DFT results

AlIn5P6 (space group Pmm2, No. 25) | DFT-r2SCAN | mean electron mass: 0.11 m_e
CoFeMn2 (space group F-43m, No. 216) | LDA (VWN) | density of states within about 0.2 eV of the Fermi level: 1.313 states/eV per atom | mean Fermi velocity: 1.667 10⁵ m/s | spin polarisation near the Fermi level: 53.06 % | largest spin moment on one atom: 2.464 μB
Al4CdMgO8 (space group F-43m, No. 216), neutral lithium interstitial (Li_i), 28-site supercell, all Δμ = 0 relative to the elemental phases | MACE-MPA-0 (machine-learned potential) | defect formation energy: 2.16 eV
CN2Nb3 (space group Immm, No. 71), (010)-oriented surface, thickness t = 8.8 Å | DFT (LDA) | density of states within about 0.2 eV of the Fermi level: 0.476 states/eV per atom
InSbTe3 (space group Cc, No. 9) | DFT-PBE | computed band gap: 0.71 eV
Bi2Pb2Te5 (space group P-3m1, No. 164), indium substituting for lead (In_Pb), sublattice concentration 1/8 | DFT-r2SCAN | computed gap between filled and empty levels: 0.000 eV
AlAsIn2Sb2 (space group P3m1, No. 156), (11-20)-oriented surface, thickness t = 6.6 Å | DFT-PBEsol | mean distance to the nearest neighbour: 2.655 Å | distance between the film's outermost nuclei: 5.222 Å | shortest distance between two atoms: 2.619 Å
CuAu-ordered Ga0.5Al0.5As (space group P-4m2, No. 115), neutral aluminum-on-gallium antisite defect (Al_Ga), simulation box of 32 atoms | DFT-PBE | mean outward shift of the defect site's first shell of neighbours: -0.013 Å | largest shift of a host atom: 0.013 Å
AsNb2P3W2 (space group Fmm2, No. 42), neutral tungsten-on-niobium antisite defect (W_Nb), simulation box of 24 atoms | DFT-PBE | density of states within about 0.4 eV of the Fermi level: 0.414 states/eV per atom
C2HfSn (space group Cm, No. 8) | DFT-PBEsol (remark: doubtful: it includes the strain energy of another functional's geometry) | energy of formation: 0.29 eV/atom
W (space group Im-3m), (110) surface, 6.7 Å film | AM05 | work function: 4.82 eV; vs experiment: work function 5.25 eV (bcc, (110) face, thermionic emission)
coesite (silica), aluminum substituting for silicon (Al_Si) (site 1 of 2), sublattice concentration 1/8 | DFT-PBEsol | net spin moment of the cell: 1 μB | largest spin moment on one atom: 0.150 μB
MgZnSe2 (space group P63mc), (10-10) surface, 10.6 Å film | DFT-HSE06 | ionization energy: 6.68 eV
Ba2Cl2P2SnZr, free-standing 2D crystal | DFT-PBE (remark: doubtful) | ionization energy: 3.53 eV
Al2As2In3Sb3 (space group Imm2, No. 44) | PET-MAD-S 1.6 (machine-learned potential) | energy of formation: -0.31 eV/atom
C2TaTi (space group R-3m, No. 166), (11-20)-oriented surface, thickness t = 9.4 Å | DFT-PBE | mean distance to the nearest neighbour: 2.134 Å | distance between the film's outermost nuclei: 7.785 Å | shortest distance between two atoms: 2.058 Å
CN2Zr3 (space group P6_322, No. 182) | DFT (LDA) | computed band gap: 0.00 eV
CdO4SnZn (space group Imma, No. 74), neutral cadmium-on-tin antisite defect (Cd_Sn), simulation box of 28 atoms | DFT-PBEsol | net spin moment of the cell: 2.001 μB | largest spin moment on one atom: 0.256 μB
CTe2Ti2 (space group I4/mmm, No. 139) | PET-MAD-S 1.6 (machine-learned potential) (remark: doubtful: it includes the strain energy of another functional's geometry) | energy of formation: -0.63 eV/atom
pyrite-type PtBi2 (space group Pa-3), (001) surface, 3.4 Å film | DFT-PBE | density of states within about 0.2 eV of the Fermi level: 0.504 states/eV per atom
Mg3Sn (space group P6_3/mmc, No. 194), (0001)-oriented surface, thickness t = 5.1 Å | DFT-PBE | surface energy: 0.59 J/m2
α-GaHO2 (space group Pnma, No. 62), (010)-oriented surface, thickness t = 6.0 Å | DFT (LDA) | ionization energy: 7.77 eV
AlN2Ti (space group P3m1, No. 156) | PET-OMat-S (machine-learned potential) | shear modulus (Hill average): 97.47 GPa | Young's modulus (Hill average): 249.8 GPa | elastic constant C11: 344.0 GPa | elastic constant C12: 115.5 GPa | elastic constant C13: 114.8 GPa | elastic constant C33: 337.4 GPa; vs experiment: Ti0.5Al0.5N (alloy): Young's modulus 450 GPa (film, sputtered coating, approximate value, residual stress -1.5 GPa)
CdMnTe2 (space group Pmn2_1, No. 31), (100)-oriented surface, thickness t = 4.6 Å | PBE+U (remark: not the ground state) | net moment: 1.25 μB/atom
ZnSnN2 (space group R3m), (11-20) surface, 3.4 Å film | DFT (LDA) | computed band gap: 1.16 eV
S6SeSn4Te (space group Cm, No. 8) | DFT-r2SCAN (remark: doubtful: it includes the strain energy of another functional's geometry) | energy of formation: -0.43 eV/atom
AsIn3P2 (space group P4mm, No. 99), (110)-oriented surface, thickness t = 8.5 Å | DFT-PBEsol | density of states at the Fermi level: 0.378 states/eV per atom
B2 NiAl (space group Pm-3m), (110) surface, 4.1 Å film | DFT-r2SCAN | work function: 4.87 eV; vs experiment: work function 4.81 eV (CsCl structure (B2), (110) face, photoemission low-energy cutoff)
YSc2InN4 (space group I-4m2), neutral Sc vacancy (site 1 of 2), under +2.25% of biaxial strain in the (001) plane, 32-atom cell | DFT-PBEsol (remark: doubtful: the moment doesn't fit the electron count, so bands are partly filled on this k-mesh) | net spin moment of the cell: 0.800 μB | largest spin moment on one atom: 0.080 μB
Al2GaN3 (space group Cmc2_1, No. 36) | DFT-HSE06 | computed widest gap near the Fermi level: 4.620 eV | computed gap between filled and empty levels: 4.620 eV; vs experiment: Al2GaN3 (alloy, P63mc): band gap 4.87 eV (film, optical transmittance and reflectance)
Hg4SSe3Te4Zn4 (space group Pm, No. 6) | PET-MAD-S 1.6 (machine-learned potential) | highest zone-centre vibration of the computed cell: 286.4 cm⁻¹ | energy of mixing from HgZnSTe and HgZnSeTe in the R3m structure: -2.105 meV/atom
HfSiO4 (hafnium silicate) (space group Cmmm, No. 65), (010)-oriented surface, thickness t = 13.0 Å | r2SCAN+D3(BJ)-ATM | computed smallest direct gap: 2.157 eV